Calculated properties

| compound | symmetry | case | lab value | theory | result |
|---|---|---|---|---|---|
| LiCuS | P-6m2, no. 187 | - | - | r2SCAN0 | calculated smallest direct gap 2.868 eV |
| ScInS2 | P63/mmc, no. 194 | - | - | HSE06 hybrid DFT | calculated smallest direct gap 2.204 eV |
| HgCaC4N4S4 | I-4, no. 82 | - | - | DD-r2SCANH | calculated smallest direct gap 4.731 eV |
| CaBe2P2 | P-3m1, no. 164 | - | - | HSE06 hybrid DFT | calculated smallest direct gap 2.196 eV |
| BaSr2Ti3O9 | P4/mmm | on the lattice of BaSr2Hf3O9 | - | HSE06 hybrid DFT | calculated smallest direct gap 3.188 eV |
| Li2SrPbAs2 | P-3m1, no. 164 | on the lattice of Li2SrPbSb2 | - | HSE06 hybrid DFT | calculated smallest direct gap 0.880 eV; 50th-percentile optical transition energy 2.547 eV |
| chalcopyrite CuAlSe2 | I-42d | - | band gap = 2.67 eV (chalcopyrite, 298 K) | GW (G0W0@HSE06) | calculated smallest direct gap 2.370 eV |
| MgTl2SiSe4 | I-42m, no. 121 | - | - | TASK | calculated smallest direct gap 1.875 eV |
| RbAuC2 | P4/mmm | -3% uniaxial strain along [001] | - | TPSS | calculated smallest direct gap 1.999 eV |
| In2GaAlSb4 | Cm, no. 8 | - | - | MVS | calculated smallest direct gap 1.278 eV |
| LaInSe2 | P21, no. 4 | - | - | rMS-RPBEl | calculated smallest direct gap 0.273 eV |
| GeSiO4 | Cmmm | -3% biaxial strain in the (001) plane | - | HSEsol | calculated smallest direct gap 5.691 eV |
| Sr2CuO2Cl | R-3m, no. 166 | - | - | r2SCAN meta-GGA | calculated smallest direct gap 2.958 eV |
| CdHOBr | P63mc | - | - | HISS | calculated smallest direct gap 3.478 eV |
| BaAg2SiSe4 | I222 | - | - | HSE06 hybrid DFT | calculated smallest direct gap 1.734 eV |
| ZnTiN2 | I-42d | +3% biaxial strain in the (001) plane | - | HSE06 hybrid DFT | calculated smallest direct gap 3.612 eV |
| GaAl2Sb3 | C222, no. 21 | - | - | HSE06 hybrid DFT | calculated smallest direct gap 1.387 eV |
| KMgCuSe2 | P2/c, no. 13 | - | - | HSE06 hybrid DFT | calculated smallest direct gap 3.454 eV |
| CsK2Br3 | Immm, no. 71 | - | - | GW (G0W0@HSE06) | calculated smallest direct gap 7.181 eV |
| InAlGa2P3As | Pm, no. 6 | - | - | HSE06 hybrid DFT | calculated smallest direct gap 1.906 eV |
| In3AlAs3Sb | Pmm2, no. 25 | - | - | r2SCAN meta-GGA | calculated smallest direct gap 0.260 eV |
| GaAl3As3Sb | Cm, no. 8 | -1% biaxial strain in the (100) plane | - | HSE06 hybrid DFT | calculated smallest direct gap 1.607 eV; strain energy 2.446 meV per atom; mean in-plane stress σ∥ (positive = tensile) -1.631 GPa |
| CdHg5S2Se4 | P1, no. 1 | -1% biaxial strain in the (001) plane | - | HSE06 hybrid DFT | calculated smallest direct gap 0.253 eV |
| MgZnO2 | R3m, no. 160 | - | MgZnO2 (alloy, P63mc): band gap = 4.5 eV (film) | evGW0@r2SCAN | calculated smallest direct gap 4.078 eV |
| AlInSbBi | Pmm2, no. 25 | -1.6% biaxial strain in the (010) plane | - | HSE06 hybrid DFT | calculated smallest direct gap 0.235 eV |
| LiO | P42/mnm, no. 136 | +1.6% uniaxial strain along [100] | unstrained LiO (P63/mmc): optical gap = 3.0 eV (powder, 295 K, UV/Vis diffuse reflectance) | DD-RSH-CAM | calculated smallest direct gap 9.430 eV |
| SiP | C2/m, no. 12 | +3% uniaxial strain along [010], other dimensions held | unstrained SiP (Cmc21): band gap = 1.71 eV | HSE06+D3(BJ) | calculated smallest direct gap 1.140 eV; strain energy 9.754 meV per atom; uniaxial stress (tension positive) 5.304 GPa |
| Li2ZrO3 | Cmmm | - | Li2ZrO3 (C2/c): smallest direct gap = 5.5 eV (powder, UV-vis diffuse reflectance) | DFT (PBEsol) | calculated smallest direct gap 4.122 eV |
| Y2CN2O2 | P63/mmc | +2.25% uniaxial strain along [0001], other dimensions held | - | DD-r2SCANH | calculated smallest direct gap 6.239 eV |
| Li2Mg2TlGaO6 | C2 | +0.75% biaxial strain in the (001) plane | - | HSE06 hybrid DFT | calculated smallest direct gap 3.489 eV |
| ScGa2AlN4 | P-42m, no. 111 | -0.8% biaxial strain in the (100) plane | - | HSE06 hybrid DFT | calculated smallest direct gap 4.160 eV |
| LiIn2AsS2 | I-4m2, no. 119 | - | - | HSE06 hybrid DFT | calculated smallest direct gap 1.591 eV |